Simulation summary

compound; symmetry; case; functional; result; observed
InTe; P63/mmc; temperature: 300; r²SCAN+rVV10; c-axis lattice thermal conductivity at room temperature from the Boltzmann transport equation with r2SCAN 1.34 W/m·K; InTe (I4/mcm): thermal conductivity = 1.2 W/(m K) (single crystal, along c, 300 K, less the electrons' part, PPMS thermal transport option)
Hf(TeO3)2; P21; -; r²SCAN+rVV10; formation energy per atom -2.0 eV/atom; -
ordered Hg0.75Zn0.25Au2O4; P-4m2, #115; -; r²SCAN+rVV10; "ρ 9.87 g/cm3; signed distance to the hull of all other phases (positive above) 164 meV/atom; crystal binding energy relative to isolated atoms 3.11 eV/atom"; -
Rb3Cd7TlIn3Sb13; Cm; -; r²SCAN+rVV10; volume per atom 33 A^3/atom; -
ordered Sr3.5Ca0.5IrO6; R32, #155; -; Meep, on r²SCAN with the gap of HSE06; "WGP extinction ratio at 365 nm 1.7 dB; wire-grid polarizer transmittance at 365 nm 91 %"; -
Cd1 Ga2 N4 Si1; R-3, #148; -; r2SCAN; "shear modulus 53 GPa; Young's modulus 138 GPa"; -
ZnTiMoO6 (zinc titanium molybdenum oxide); P21212, #18; -; r²SCANh; "electronic part of the relative permittivity (ε_el) 5.21; frequency of the softest optical mode at the Brillouin-zone center 69 cm^-1; ω_max(Γ) with LO–TO splitting 947 cm^-1"; -
AgCuAl2S4 (silver copper aluminum sulfide); I-42m, #121; (102) slab; r2SCAN; specific surface energy 0.5 J/m²; -
Mg3Al13O2 (magnesium aluminum oxide); P-3m1, #164; -; r2SCAN; "signed distance to the hull of all other phases (positive above) 64 meV/atom; electronic DOS g(E_F) 0.30 per eV per atom"; -
Mg2ZnAs2 (magnesium zinc arsenide); I41/acd, #142; temperature: 300; Boltzmann equation in PET-MAD, on a structure that the potential relaxed and DFT didn't; "wave-like tunneling fraction of κ_L at room temperature from the Boltzmann transport equation with a machine learning potential 38.60 %; τ_4ph⁻¹/τ_tot⁻¹ for heat-carrying phonons at room temperature (machine-learned potential, Boltzmann equation) 11.5 %; mean free path above which phonons carry half of the heat at room temperature (Boltzmann transport, machine-learned potential) 25.9 nm; lattice contribution to the a-axis thermal conductivity at room temperature (MLFF + BTE) 0.98 W/m·K; bb component of the lattice thermal conductivity tensor at room temperature (BTE with MLIP force constants) 0.98 W/m·K; c-axis phonon thermal conductivity κ_ph at room temperature (Boltzmann transport equation, MLFF) 0.80 W/m·K"; -
Cd3Te2S; Cc; -; HSE06 with spin-orbit coupling where it matters, averaged at 300 K, over all directions; HSE06 mean hole effective mass m_h* 0.55 m_e; -
Re2BeB3 (rhenium beryllium boride); P3m1, #156; -; time-dependent r²SCAN; TDDFT principal electron energy-loss peak position 26.3 eV; -